Calculated properties

Compound & Symmetry & Case & Method & Remark & Result & observed \\
\hline
Al8 Mo2 Ti1 & Cm & iron-for-molybdenum substitution (Fe_Mo) (next to 12 Al), 1 in 10 & HSE06 & doubtful: it includes the strain energy of another functional's geometry & substitution energy E_sub 1.27 eV & - \\
C1 Sc1 Se1 Y1 & P6_3mc & - & HSE06 & - & theoretical smallest direct gap 1.220 eV & - \\
Ba1 Se3 Si1 & C2/m & (0 0 1)-oriented surface, 5.3 Å film & r²SCAN & - & electron affinity 2.41 eV & - \\
Mg2Au3Cu & Cmmm & (010) surface, 13.4 Å film & MS-B86bl & - & E_vac − E_F 4.24 eV & - \\
Li1 Mg1 N1 & F-43m & (1 1 0)-oriented surface, 5.3 Å film & WC & - & VBM depth below vacuum 3.65 eV & - \\
Ce2 N2 Se1 & P-3m1 & (10-11)-oriented surface, 12.1 Å film & HSE06 & - & surface energy σ 1.25 J/m^2 & - \\
Ti5Se4 & I4/m & (110) surface, 20.3 Å film & PBEsol & - & near-Fermi-level density of states (DOS, window half-width ≈ 0.2 eV) 0.672 states/eV per atom & - \\
BaSi2 & C2/m & - & PET-MAD-S 1.6 (machine-learned potential) & - & V/N 25.9 Å^3/atom & BaSi2 (P-3m1): volume 25.20 Å³/atom (diffraction) \\